MACE-MPA-0 (machine-learned potential) predicts that the Te_Se defect in TaCu3Se4 (P-43m) (substitution level 1/16) has a ΔE_sub of 0.47 eV.
DFT-LDA predicts that the neutral V_P defect (site 1 of 6) in Ga3InB2P6 (P3m1) (36-atom supercell) has a calculated energy separation between the highest filled and lowest empty states of 0.000 eV.
DFT-LDA gives the B_Ge defect in diamond-cubic Ge (Fd-3m) (substitution level 1/32) a ΔE_sub of 0.81 eV.
optB86b-vdW predicts that the (001) surface of PdSe2 (Pa-3) (6.2 Å film) has an electron work function of 5.28 eV. When PdSe2 (puckered pentagonal layered, Pbca) is measured, the work function is 4.88 eV (film, 20 layers, Kelvin probe force microscopy).
GGA-PBE gives the (110) surface of YScN2 (P4/mmm) (7.1 Å film) an average nearest-neighbor distance of 2.273 Å, a film thickness measured between the outermost atomic centers of 4.783 Å and a minimum nearest-neighbour distance of 2.182 Å.
revPBE gives the (11-20) surface plane of Pb2SSe (R-3m) (6.5 Å thin film) (remark: doubtful: it includes the strain energy of another functional's geometry) a surface energy γ of 0.43 J/m².
r²SCAN predicts that Lu3ScGa2Al2O12 (R3) has a volume of 10.5 Å³/atom.
PBE+D3 predicts that tetradymite-type Sb2SeTe2 (R-3m) has a calculated band gap of 0.00 eV. As measured, it has a band gap of 0.34 eV (296 K, optical transmission).